Benchmark for C14H13NO2 (P-1)

Volume. Measurements give 9.79 Å³/atom (296 K, diffraction). Calculations give 9.21 Å³/atom with r²SCAN+rVV10.